crystal; symmetry; case; theory; average volume per atom [Å³ per atom]; experiment
KGaH4; F-43m, #216; -; GAM; 17.7; KGaH4 (Pnma): volume 15.26 Å³/atom (diffraction)
PbMgSnTe3; Imm2, #44; -; revTPSS; 30.9; -
TaMo6; R-3m, #166; -; r²SCAN+SOC; 15.9; -
Sn2AsS; R-3m, #166; -; r²SCAN; 23.9; -
Li2H4O2BrI; Pmm2, #25; +0.5% uniaxial strain along [001]; r²SCAN; 14.3; -
SnPbGe3Si3; Pm; +1.6% biaxial strain in the (001) plane; GFN1-xTB (tight binding); 26.8; -
CdBe2S2Se; Imm2, #44; +0.8% uniaxial strain along [100]; GGA-PBEsol; 18.0; -
Co8RhPt; P4/m, #83; -; GAM; 12.1; -